Calculated properties

* HoCo2NiB2 (Cmmm): r²SCAN average volume per atom 11 Å3/atom
* Sr(NH2)2 (P21/c): r2SCAN+rVV10 average volume per atom 11 Å3/atom; vs expt.: Sr(NH2)2 (I41/amd): volume 11.58 Å³/atom (diffraction)
* CdAl4P4S (R3m): r²SCAN average volume per atom 21 Å3/atom
* Pt5Al2O4 (R-3m): r²SCAN average volume per atom 12 Å3/atom
* Ca2Nb2O7 (calcium pyroniobate) (Pna21): r²SCAN average volume per atom 13 Å3/atom; vs expt.: Ca2Nb2O7 (P21): volume 12.75 Å³/atom (diffraction)
* Ac4Cd5In3 (P3m1): r2SCAN+rVV10 average volume per atom 30 Å3/atom
* Be2SiTe4 (I-4): r2SCAN+rVV10 average volume per atom 26 Å3/atom
* NaZnAlS3 (Pmn21): r²SCAN average volume per atom 21 Å3/atom
* NdAlO3 (neodymium aluminate) (R-3c): r2SCAN+rVV10 average volume per atom 11 Å3/atom; vs expt.: volume 10.69 Å³/atom (diffraction)
* BeB2O4 (Pc): r²SCAN average volume per atom 7 Å3/atom
* La2YMg2 (R-3m): r²SCAN average volume per atom 31 Å3/atom
* CsAgTe (R3m): r2SCAN+rVV10 average volume per atom 39 Å3/atom
* SmPt2B2C (I4/mmm): r²SCAN average volume per atom 13 Å3/atom
* Lu2PtTe2 (R-3m): r2SCAN+rVV10 average volume per atom 29 Å3/atom
* ThSn2O6 (C2/m): HSE06 average volume per atom 14 Å3/atom
* CuBe4 (I4/m): r²SCAN average volume per atom 9 Å3/atom
* Ag2CdSnSe3S (Cm): r2SCAN+rVV10 average volume per atom 27 Å3/atom
* montroydite (mercuric oxide): r²SCAN average volume per atom 17 Å3/atom; vs expt.: volume 16.07 Å³/atom (diffraction)
* MnZrSe2 (P-6m2): revTPSS average volume per atom 19 Å3/atom
* LiCa2In (Fm-3m): r²SCAN average volume per atom 29 Å3/atom
* rock-salt germanium monosulfide: r2SCANh average volume per atom 20 Å3/atom; vs expt.: GeS (Pnma): volume 20.48 Å³/atom (diffraction)
* Ac3Au3Sb4 (I-43d): r²SCAN average volume per atom 29 Å3/atom
* Rb2SnTe4 (C2/m): r2SCAN+rVV10 average volume per atom 42 Å3/atom
* YGa (Cmcm): r²SCAN average volume per atom 24 Å3/atom; vs expt.: volume 23.79 Å³/atom (diffraction)
* rock-salt tantalum carbide (Fm-3m): r²SCAN average volume per atom 11 Å3/atom; vs expt.: volume 11.04 Å³/atom (diffraction)
* Te5S (C2): r2SCAN+rVV10 average volume per atom 33 Å3/atom
* CaThV2O8 (I-4): r2SCAN+U average volume per atom 13 Å3/atom
* Bi2Po3 (R-3m): r2SCAN+rVV10 average volume per atom 37 Å3/atom
* Sb2TeSe2 (R3m): rev-vdW-DF2 average volume per atom 29 Å3/atom; vs expt.: volume 28.79 Å³/atom (diffraction)
* K3O (R-3c): r²SCAN average volume per atom 48 Å3/atom
* MgTiO3 (magnesium titanate) (C2/m): r2SCAN+U average volume per atom 11 Å3/atom; vs expt.: MgTiO3 (R-3): volume 10.25 Å³/atom (diffraction)
* ordered Hf0.5Ti1.5B2C (R3m): r²SCAN average volume per atom 10 Å3/atom